Simulation summary

β-MoFeO4 by r2SCAN+U+rVV10 => largest local moment 3.45 Bohr magnetons, spontaneous magnetization 0.00 T, energy gain of the FM state over the most stable alternative spin configuration -1 meV per magnetic atom
intermetallic Co2TaAl (space group P6_3/mmc, no. 194) by r²SCAN => largest local moment 1.20 Bohr magnetons, spontaneous magnetization 0.00 T, magnitude of the spin polarization at the Fermi level 0.00 %, energy gain of the FM state over the most stable alternative spin configuration -64 meV per magnetic atom [measured: Co2TaAl (Fm-3m): ordered moment 0.75 μB (for Co), saturation moment per atom 0.375 μB]
EuCuSb (space group P63/mmc) by r2SCAN+rVV10 => largest local moment 6.86 Bohr magnetons, spontaneous magnetization 1.13 T, magnitude of the spin polarization at the Fermi level 96 %, energy gain of the FM state over the most stable alternative spin configuration 20 meV per magnetic atom [measured: saturation moment per atom 2.167 μB (hexagonal ABC-type layered, single crystal, 2 K, magnetisation)]
AgTcO3 (silver technetium oxide) (space group R-3c, no. 167) by r²SCAN => largest local moment 0.80 Bohr magnetons, spontaneous magnetization 0.00 T, magnitude of the spin polarization at the Fermi level 0.00 %, energy gain of the FM state over the most stable alternative spin configuration -73 meV per magnetic atom
intermetallic V2FePd3 (space group P4/mmm, no. 123) by r²SCAN => largest local moment 2.33 Bohr magnetons, spontaneous magnetization 0.00 T, magnitude of the spin polarization at the Fermi level 0.00 %
intermetallic TiHg2 (space group P6_3/mmc, no. 194) by r²SCAN => largest local moment 1.16 Bohr magnetons, spontaneous magnetization 0.00 T, magnitude of the spin polarization at the Fermi level 0.00 %, energy gain of the FM state over the most stable alternative spin configuration -16 meV per magnetic atom
MnTi2O4 (manganese titanium oxide) (space group Pnnm, no. 58) by r²SCAN => largest local moment 3.90 Bohr magnetons, spontaneous magnetization 0.45 T, energy gain of the FM state over the most stable alternative spin configuration 5 meV per magnetic atom
Fe4Pt5 (space group I4/mmm) by r²SCAN => largest local moment 3.31 Bohr magnetons, spontaneous magnetization 1.36 T, magnitude of the spin polarization at the Fermi level 55 %, energy gain of the FM state over the most stable alternative spin configuration 45 meV per magnetic atom